DFT results

LDA predicts that a 2D sheet of Se2 Te1 has an ionization potential (IP) of 5.83 eV.
HSE06 predicts that the Al3 Ga2 N5 (1 1 0) surface [I4/mmm] (film thickness 8.2 Å) has an electron affinity χ of 2.21 eV.
HSE06 predicts that Co4 Fe2 Mn1 Pd2 [P3m1] (remark: doubtful: it includes the strain energy of another functional's geometry) has an E_f of 0.01 eV/atom.
PBEsol gives Al3 Nb1 Ti2 [P3̄m1] an electronic DOS in a window of about ±0.2 eV centered on the Fermi energy of 0.656 states/eV per atom.
r2SCAN predicts that S on the O site (S(O)) (3-fold site) in M-type LuTaO₄ [C2/c] (substitution level 1/16) has a calculated max. energy gap near E_F of 3.450 eV and a calculated highest occupied to lowest unoccupied eigenvalue gap of 3.450 eV.
r2SCAN predicts that the Al2 Ca1 Cu2 (1 0 0) surface [P4/nmm] (film thickness 6.2 Å) has an average nearest-neighbor distance of 2.548 Å, a height difference between the highest and lowest nuclei in the film of 4.534 Å and a shortest interatomic distance of 2.336 Å.
N12 gives a neutral missing O atom (v(O)) (next to 2 Al) in Al1 Ge1 La1 O5 [C2/c] (pure-element reservoirs, 32-atom supercell) a formation energy of 6.56 eV.
MACE-MPA-0 (machine-learned potential) gives PbSb2O6 [P-31m] a V/N of 15.3 Å³ per atom. Experimentally, it has a volume of 14.49 Å³/atom (diffraction).
r²SCAN+rVV10 gives the (101) surface of Mn4FeNi5 [P4/mmm] (10.7 Å film) (remark: doubtful) a DOS spin polarization near E_F of -21.28 %.
HISS gives the (11-20) surface of RuNi3Cu2 [P3m1] (3.8 Å film) a magnetic moment per atom of 0.81 μ_B/atom.
HSE06 predicts that the Ga1 In6 Sn2 (0 0 1) surface [C2/m] (film thickness 10.1 Å) (remark: doubtful) has a vacuum work function of 3.79 eV.
r²SCAN+SOC gives the Al1 Pt1 Sc1 (0 0 1) surface [Pnma] (film thickness 3.8 Å) (remark: doubtful: it includes the strain energy of another functional's geometry) a surface energy σ of 1.57 J m-2.
r²SCAN+D3(BJ) predicts that As1 P7 Te6 [Pm] has an electronic DOS in a window of about ±0.4 eV centered on the Fermi energy of 0.222 states/eV per atom.
r2SCAN gives Ca1 Cu1 Mg3 Se5 [Imm2] an average distance between Ca and its 6 nearest neighbours of 2.868 Å.
BEEF-vdW gives the Ge1 Ni1 Ru2 Si2 (1 1 0) surface [P4/mmm] (film thickness 6.3 Å) an electronic DOS in a window of about ±0.2 eV centered on the Fermi energy of 0.494 states/eV per atom.
PBEsol+DMFT gives Fe2 Hf1 Si2 [Pbcm] a largest lasting magnetic moment of any d shell in the paramagnetic regime of 0.648 μ_B, a largest equal-time local magnetic moment of any d shell of 1.800 μ_B and a quasiparticle mass renormalization of 1.873.
HSE03 predicts that the (101) surface of LaCr2P2 [I4/mmm] (7.1 Å film) has an electronic DOS in a window of about ±0.2 eV centered on the Fermi energy of 0.327 states/eV per atom, a DOS spin polarization near E_F of -5.23 % and a max. atomic spin moment m_s of 3.360 μ_B.
PBEsol predicts that C on the Si site (C(Si)) (site 9 of 10) in Ge1 Si10 Sn1 [P3m1] (substitution level 1/40) has a calculated highest occupied to lowest unoccupied eigenvalue gap of 0.000 eV.
PBEsol predicts that Sr2Pd2Ga [Immm] has an electronic DOS in a window of about ±0.2 eV centered on the Fermi energy of 0.524 states/eV per atom.
HSE06 gives Li on the Ni site (Li(Ni)) in Ir1 Nb1 Ni1 Zn1 [I4̄m2] (substitution level 1/8) (remark: doubtful: it includes the strain energy of another functional's geometry) an energy of substitution of 0.55 eV.
OFR2 gives Cu2 Ge1 In2 Se8 Si1 [C2] a harmonic average of the effective mass of holes over crystal directions of 0.430 mₑ.
r2SCAN predicts that Br6 In1 Sn1 Y1 [P312] has a harmonic average of the effective mass of holes over crystal directions of 1.311 mₑ, a polycrystalline shear modulus in the Voigt-Reuss-Hill approximation of 4.09 GPa, a polycrystalline Young's modulus (Hill) of 11.23 GPa, an elastic tensor component C11 of 26.80 GPa and an elastic tensor component C12 of 19.46 GPa.
LDA predicts that Au on the Cu site (Au(Cu)) in Cu1 Ga1 Mn1 [P6₃/mmc] (substitution level 1/12) (remark: doubtful: it includes the strain energy of another functional's geometry) has an energy of substitution of 0.31 eV.
LDA predicts that Mo on the Hg site (Mo(Hg)) in cinnabar-type HgSe (substitution level 1/12) (remark: doubtful: the moment doesn't fit the electron count, so bands are partly filled on this k-mesh) has a total spin magnetic moment of the cell of 2.222 μ_B and a max. atomic spin moment m_s of 2.119 μ_B.